| Formula | Symmetry | Case | Method | Remark | Result | lab value |
|---|---|---|---|---|---|---|
| NiCu2 | Immm | - | LDA | - | density of states within about 0.2 eV of the Fermi level 0.532 states/eV per atom; mean Fermi velocity 4.913 10⁵ m/s | - |
| O3-NaRhO2 | R-3m | -3% biaxial strain in the (0001) plane | WC | - | volume 10.5 Å³ per atom | unstrained NaRhO2 (R-3m): volume = 10.75 Å³/atom (diffraction) |
| ordered Mg$_{0.5}$Zn$_{0.5}$O | P4/mmm | biaxial ε$_∥$ = +1.6%, (110) plane | rigid-ion Morse (force field) | - | volume 9.5 Å³ per atom | - |
| Y$_3$ZrB$_8$ | P6/mmm | - | PET-OMAD-S (machine-learned potential) | - | bulk modulus 167 GPa | - |
| GaBAs$_2$ | P$\bar{4}$m2 | - | PBE | doubtful: it includes the strain energy of another functional's geometry | energy of mixing from GaAs and BAs in the F-43m structure 192.6 meV/atom | - |
| zinc-blende ZnSe | - | biaxial ε$_∥$ = -2%, (111) plane | RPBE | - | energy relative to the unstrained cell 6.487 meV/atom; mean in-plane stress, positive in tension -2.114 GPa | - |
| Sc$_2$InN$_3$ | I4/mmm | +2.4% [001] uniaxial strain | PBEsol | - | bulk modulus 186 GPa | - |
| GaB2N2P | I-4m2 | on the lattice of AlB2N2P | PBEsol | - | mean electron mass 0.40 electron masses | - |
| cadmium metaarsenate | P$\bar{3}$1m | under 6 GPa | PBEsol | - | lowest optical phonon at the zone centre (negative if imaginary) 131.9 cm⁻¹; mean lattice thermal conductivity at 300 K 13.21 W/(m K); lattice thermal conductivity across the c axis at 300 K 15.45 W/(m K); lattice thermal conductivity along the c axis at 300 K 8.726 W/(m K); mean lattice thermal conductivity at 300 K with a single isotope of each element 13.41 W/(m K) | - |
| CaPbS$_2$ | P4/mmm | - | GW (G0W0 from PBE) | - | computed band gap 0.98 eV | - |
| ordered ZnS$_{0.5}$Te$_{0.5}$ | R3m | - | MACE-MPA-0+D3(BJ) (machine-learned potential) | - | volume 23.6 Å³ per atom | - |
| fluorite-type platinum dialuminide | - | - | EAM (force field) | - | lowest optical phonon at the zone centre (negative if imaginary) 214.8 cm⁻¹ | - |
| osmium diselenide | P4$_2$/mnm | - | PBE | - | density of states within about 0.2 eV of the Fermi level 0.334 states/eV per atom | - |
| ordered Ta$_{0.5}$Nb$_{0.5}$Mo | Cmm2 | - | PBEsol | - | bulk modulus 234 GPa | - |
| KCdSb | P4/nmm | - | PET-OMAD-S (machine-learned potential) | - | energy of formation -0.40 eV per atom | - |
| molybdenum dihydride | I4/mmm | at the lattice parameters of TiH$_2$ | PBEsol | - | resistivity times mean free path, ρλ (mean over directions) 5.614 10⁻¹⁶ Ω m²; resistivity times mean free path, ρλ (in the basal plane) 5.291 10⁻¹⁶ Ω m²; resistivity times mean free path, ρλ (along c) 6.395 10⁻¹⁶ Ω m²; Poisson's ratio (Hill average) 0.323; longitudinal speed of sound in a polycrystal 6.648 km/s; transverse speed of sound in a polycrystal 3.402 km/s | - |
| lithium antimonide | Fm$\bar{3}$m | +1.6% biaxial strain in (001), no Poisson relaxation | LDA | - | computed smallest direct gap 2.454 eV | Li3Sb (Fm-3m): smallest direct gap = 3.1 eV (film, optical) |
| CaPd$_2$Si$_2$ | I4/mmm | - | PET-OMAD-S (machine-learned potential) | - | volume 17.0 Å³ per atom | - |
| BaAlGa | P$\bar{6}$m2 | - | PBE | - | energy of formation -0.34 eV per atom | - |
| NaTlO$_2$ | R$\bar{3}$m | -3% biaxial strain in (0001), no Poisson relaxation | PBE0@PBE | - | computed band gap 2.65 eV | - |
| B32 LiZn | - | - | r²SCAN+rVV10 | - | density of states within about 0.2 eV of the Fermi level 0.292 states/eV per atom; mean Fermi velocity 10.65 10⁵ m/s | - |
| NbIr3 | Pm-3m | - | PBEsol | - | bulk modulus 346 GPa | - |
| α-gallium | - | - | PET-OMAD-S (machine-learned potential) | - | shear modulus (Hill average) 26.24 GPa; Young's modulus (Hill average) 68.21 GPa; Poisson's ratio (Hill average) 0.300; longitudinal speed of sound in a polycrystal 3.890 km/s; transverse speed of sound in a polycrystal 2.080 km/s; elastic Debye temperature 258.8 K | shear modulus = 37.5 GPa (pseudotetragonal, 273 K), Young's modulus = 92.6 GPa (pseudotetragonal, 273 K), Poisson's ratio = 0.22 (elastic moduli against pressure), Debye temperature = 325 K (orthorhombic) |
| rock-salt sodium bromide | Fm$\bar{3}$m | - | GW (G0W0 from LDA) | - | computed smallest direct gap 6.611 eV | band gap = 7.1 eV |
| TiRu$_3$Nb$_2$ | P$\bar{3}$m1 | - | PBEsol | - | density of states within about 0.2 eV of the Fermi level 1.171 states/eV per atom; elastic constant C11 321.0 GPa; elastic constant C12 225.3 GPa; elastic constant C13 197.2 GPa; elastic constant C33 348.2 GPa; elastic constant C44 25.42 GPa | - |
| CaMg$_2$Bi$_2$ | P$\bar{3}$m1 | - | PBEsol | - | bulk modulus 38 GPa | bulk modulus = 36 GPa (resonant ultrasound spectroscopy) |
| BN | F-43m | -1% biaxial strain in the (001) plane | LDA | - | hole mass (harmonic mean over directions) 0.530 m_e | - |
| SnGeSi$_4$ | I$\bar{4}$m2 | - | LDA | without LO-TO splitting | top optical phonon 473 cm⁻¹ | - |
| HfWCN | P3m1 | - | r²SCAN | - | energy of formation -0.69 eV per atom | - |
| rock-salt tantalum carbide | - | - | PET-OMAD-S (machine-learned potential) | without LO-TO splitting | top optical phonon 563 cm⁻¹ | - |
| ScInAlN$_3$ | P3m1 | - | PBEsol | - | bulk modulus 213 GPa | - |
| α-GeTe | R3m | -2% uniaxial strain along [1-100] | PBEsol | - | volume 26.0 Å³ per atom | unstrained GeTe (Fm-3m): volume = 26.81 Å³/atom (diffraction) |